Simulation summary

ordered In0.75Ga0.25P0.5As0.5 in Cm
functional: revPBE
remark: doubtful: it includes the strain energy of another functional's geometry
formation energy from the elements: -0.3 eV atom⁻¹

Li5AuCl6 in C2/m
functional: PET-MAD-S 1.6 (machine-learned potential)
bulk modulus K: 27 GPa

ordered NaTa0.5Nb0.5O3 in P4/m, (001) in-plane biaxial strain of +3%
functional: PBE
ΔE vs. the undeformed cell: 16.99 meV atom⁻¹
average in-plane stress (tensile positive): 7.454 GPa

ordered CuZnAs0.25P0.75 in P-43m
functional: PBE
unit-cell parameter a: 5.748 angstrom
crystal density: 5.976 g cm⁻³
mean distance to the closest neighbouring atom: 2.465 angstrom
shortest Cu–neighbor distance in the first coordination shell: 2.449 angstrom
d_max from Cu to its first coordination shell: 2.963 angstrom

ordered InSe0.5S0.5 in R3m
functional: LDA
lowest zone-center optical phonon frequency (negative if imaginary): 42.85 cm⁻¹

HfZr3O8 in P-42m
functional: PBEsol
average volume per atom: 11 Å³ per atom

ordered PbZr0.5Ti0.5O3 in P4mm
functional: PBE
average volume per atom: 14 Å³ per atom

Ge1 Mg1 Se1 Te1 in P4/mmm
functional: PBEsol
crystal density: 5.402 g cm⁻³
mean distance to the closest neighbouring atom: 2.836 angstrom
unit-cell parameter a: 4.056 angstrom
c-axis lattice parameter: 5.673 angstrom
average of the 6 shortest interatomic distances from the Ge site: 2.857 angstrom

delta-WN in P-6m2
functional: PBEsol
mean density of states in a window of roughly ±0.2 eV centred on EF: 0.493 states/eV per atom
mean carrier speed at the Fermi energy: 7.270 10⁵ m/s
G_VRH: 182.6 GPa
isotropic Young's modulus in the Voigt–Reuss–Hill (VRH) scheme: 476.3 GPa
second-order elastic constant C11: 689.0 GPa
second-order elastic constant C12: 203.3 GPa
observed: WN (phase not stated): Young's modulus = 390 GPa (single crystal)

In6GaAlN8 in Pm, -1% biaxial strain in the (001) plane
functional: PBE
ΔE vs. the undeformed cell: 2.520 meV atom⁻¹
average in-plane stress (tensile positive): -2.619 GPa

Nb2AlC MAX phase in P63/mmc, -1.5% biaxial strain in the (0001) plane
functional: PBE
unit-cell parameter a: 3.069 angstrom
c-axis lattice parameter: 14.10 angstrom
crystal density: 6.492 g cm⁻³
mean distance to the closest neighbouring atom: 2.350 angstrom
shortest Nb–neighbor distance in the first coordination shell: 2.175 angstrom
d_max from Nb to its first coordination shell: 2.175 angstrom
observed: unstrained Nb2AlC (P63/mmc): a = 3.106 Å (powder, X-ray diffraction), density = 6.5 g/cm³ (theoretical density from lattice parameters)

monoclinic hafnia in P21/c, (001) in-plane biaxial strain of +1.5%
functional: PBEsol
remark: doubtful
directionally averaged hole effective mass (harmonic mean): 2.451 m₀
ΔE vs. the undeformed cell: 6.486 meV atom⁻¹

Ruddlesden–Popper Li2SrNb2O7 in I4/mmm, (001) in-plane biaxial strain of +1%
functional: PBE
ΔE vs. the undeformed cell: 2.312 meV atom⁻¹
average in-plane stress (tensile positive): 2.997 GPa

ordered In0.5GaAl0.5S3 in R3
functional: PBE
directionally averaged hole effective mass (harmonic mean): 0.636 m₀

ordered SnS0.5Se0.5, free-standing 2D crystal
functional: PBEsol
E_vac − E_VBM: 4.3 eV

As2 Be2 Ca1 in P-3m1
functional: GW (G₀W₀@PBE)
calculated Eg (direct): 2.376 eV